y-Y2Si2O7: theory against experiment

Volume. Calculations give 13.19 Å³/atom with PBE, 12.74 Å³/atom with PBEsol, 13.3 Å³/atom with SevenNet-0 (machine-learned potential), 12.87 Å³/atom with HSE06, 13.2 Å³/atom with PET-OMat-S (machine-learned potential), 12.72 Å³/atom with r2SCAN+rVV10, 12.75 Å³/atom with r2SCAN+D3(BJ)-ATM, 13.34 Å³/atom with MACE-MPA-0 (machine-learned potential), 12.85 Å³/atom with r²SCAN, 13.04 Å³/atom with MACE-MPA-0+D3(BJ) (machine-learned potential), 12.9 Å³/atom with PET-OMat-S+D3(BJ) (machine-learned potential) and 12.72 Å³/atom with r2SCAN+D3(BJ). Measurements give 12.79 Å³/atom (diffraction).